DFT results

1. Ni₂Ga₂Ge (P-3m1): PBEsol theoretical electronic band gap 0.00 eV
2. InTaSe₂ (P-6m2): HSE06 with spin-orbit coupling theoretical electronic band gap 0.00 eV
3. Rh₃Ge (I4/mcm): r2SCAN theoretical electronic band gap 0.00 eV
4. Pb₃₁SnSe₃₂ (Pm-3m): HSE06 theoretical electronic band gap 0.58 eV
5. Mg₄InGa₇Sn₄N₁₆ (I-4): r²SCANh theoretical electronic band gap 2.19 eV
6. vysotskite (palladium sulfide): r2SCAN theoretical electronic band gap 0.17 eV [observed: band gap 1.6 eV (approximate, n-type)]
7. LaPdIn (P-62m): HSE06 theoretical electronic band gap 0.00 eV
8. Sr₂Fe₂O₅ (Fmmm): HSE06 theoretical electronic band gap 3.18 eV [observed: Sr2Fe2O5 (Ima2): band gap 2.0 eV (film, optical transmission edge)]
9. Sc₅VRu₆ (Cmmm): r2SCAN theoretical electronic band gap 0.00 eV
10. Ge3Se4 (P212121): HSE06 theoretical electronic band gap 1.83 eV
11. LaSc₁₅Ta₁₆O₆₄ (C2): r2SCAN theoretical electronic band gap 4.59 eV
12. Na₂Ca₃Cl₈ (R-3m): HSE06 theoretical electronic band gap 6.76 eV
13. Mn2FeTaO6 (R3): r²SCAN+U theoretical electronic band gap 2.04 eV
14. Cu₂BeSiTe₄ (I-4), start: HSE06: GW (G₀W₀@HSE06) theoretical electronic band gap 1.51 eV
15. Rb₃GeSe₃ (C2/c), start: r²SCAN: GW (G₀W₀@r²SCAN) theoretical electronic band gap 3.53 eV
16. AgGa (Pmmn): r²SCAN+rVV10 theoretical electronic band gap 0.00 eV
17. PtSn₇W₈O₃₂ (C2): HSE06 theoretical electronic band gap 2.05 eV
18. Sr3Sn2O7 (Cmcm): HSE06 theoretical electronic band gap 4.14 eV
19. delafossite CuGaO2 (R-3m): r²SCANh theoretical electronic band gap 2.19 eV [observed: band gap 2.55 eV (powder, optical absorption)]
20. Er2CI2 (P-3m1): HSE06 (remark: 4f levels left out) theoretical electronic band gap 1.09 eV
21. Sr₄BiO₇ (P2₁): r²SCAN+rVV10 theoretical electronic band gap 1.14 eV
22. CsSb2S4 (P-1): HSE06 theoretical electronic band gap 1.93 eV [observed: band gap 2.05 eV (experimental gap quoted from McCarthy and Kanatzidis)]
23. Cu8In4Al4Te15S (P1): HSEsol theoretical electronic band gap 1.50 eV
24. CaLa₂Te₄ (I-42d): r2SCAN theoretical electronic band gap 1.60 eV
25. SrBiO3 (P21/c): r²SCANh theoretical electronic band gap 1.36 eV
26. CdPt₂Se₃ (P-3m1): HSE06 theoretical electronic band gap 0.00 eV
27. CdIn4P4S (R3m): HSE06 theoretical electronic band gap 1.30 eV
28. Ba2MgSi2O7 (P-421m): HSE06 theoretical electronic band gap 6.27 eV [observed: Ba2MgSi2O7 (phase not stated): band gap 7.44 eV (approximate, host of Eu-doped phosphor, photoluminescence excitation)]
29. InAl₂Sb₃ (Cc): HSE06 theoretical electronic band gap 1.62 eV
30. NaBa₃N (P6₃/mmc): HSE06 theoretical electronic band gap 0.00 eV [observed: band gap 0 eV (metallic, no gap)]
31. Cu₂Te₃ (C2/m): HSE06 theoretical electronic band gap 0.00 eV
32. beta-strontium imide: r²SCAN+rVV10 theoretical electronic band gap 2.33 eV